DFT results

DFT-r2SCAN run on LaRhGa3 (I4mm) finished: volume per atom = 19.8 Å³ per atom
RPBE run on AlGeSb (P-3m1), (01-11)-oriented surface (remark: on (01−11), next to Al) finished: RPBE energy of CO2 fragments coadsorbed on neighboring sites = -1.47 eV
DFT-r2SCAN run on SrPdSn3 (I4mm), (101)-oriented surface finished: surface formation energy = 0.67 J/m²
DFT-PBEsol run on Zr6Rh7Ga16 (Fm-3m) finished: volume per atom = 15.8 Å³ per atom
the study of adsorption in HSE06 (starting from r2SCAN+rVV10's structures) run on ordered Ga0.5Al0.5PS4 (P222), (001)-oriented surface (remark: on one of two sides that nearly tie) finished: HSE06 adsorption energy of CO = 0.00 eV
DFT-r2SCAN run on NaZr4Te8 (R-3m) finished: volume per atom = 33.6 Å³ per atom
DFT-HSE06 run on GaGeO3 (C2/c) finished: volume per atom = 12.2 Å³ per atom
DFT-r2SCAN run on Fe3Al2Ge (P63/mmc) finished: volume per atom = 13.1 Å³ per atom
DFT-HSE06 run on gallium orthophosphate (C2221) finished: calculated Eg = 6.61 eV; vs experimental value: GaPO4 (P3121): band gap = 7.1 eV
HSEsol run on MgHgCd2Se4 (I-42m) finished: calculated direct band gap = 1.51 eV, calculated band gap with SOC = 1.39 eV, D_calc = 5.78 g/cm3, energy above the lowest-energy combination of other phases = 12 meV/atom
DFT-HSE06 run on Hg3Mo2O9 (P21/m) finished: calculated Eg = 3.68 eV
DFT-r2SCAN run on BaNi (R-3m), (0001)-oriented surface finished: adsorption energy E_ads of H at the r2SCAN level = -0.543 eV, r2SCAN Ead(CO) = -0.90 eV, r²SCAN adsorption energy difference ΔE_H − ΔE_CO = 0.36 eV
rev-vdW-DF2 run on ScTeSe4 (C2/m) finished: D_calc = 5.23 g/cm3, energy above the lowest-energy combination of other phases = 103 meV/atom, Fermi-level density of states = 0.49 per eV per atom
DFT-r2SCAN run on Na3Ga3Te2O12 (Ia-3d), (110)-oriented surface (remark: may be polar) finished: surface formation energy = 1.57 J/m²
r2SCAN+rVV10 run on Mg2VN3 (Cmc21) finished: volume per atom = 11.9 Å³ per atom
r2SCAN+U+rVV10 run on MgMnO3 (R-3) finished: net magnetic moment μ = 0.60 Bohr magnetons per atom
DD-r2SCANH run on O3-NaScO2 finished: calculated Eg = 7.26 eV
PET-MAD run on CsCl-type ruthenium monosilicide, (110)-oriented surface finished: adsorption energy of intact H2 from a machine-learned potential, with geometries optimized by the same potential = -0.47 eV
r2SCAN+rVV10 run on CdC4HO4N3·2H2O (P21/c) finished: bulk modulus B0 = 32 GPa
r2SCAN+rVV10 run on YbAgS2 (I41/amd), (101)-oriented surface finished: E_vac − EF = 5.52 eV
r2SCAN, against HSE06's band edges run on MgHgZn2S4 (I-42m), interstitial P finished: position of the defect's donor level below E_CBM = 0.95 eV, defect acceptor level above the valence band edge = 1.88 eV, deepest defect level measured from the nearest band edge = 0.95 eV
DFT-r2SCAN run on SmNb2N4 (Cmcm), (130)-oriented surface finished: surface formation energy = 1.16 J/m²
DFT-r2SCAN run on Ba6RhPt2 (Pnnm) finished: volume per atom = 43.3 Å³ per atom
r2SCAN+rVV10 run on PbLaSe3 (P21/c) finished: volume per atom = 29.9 Å³ per atom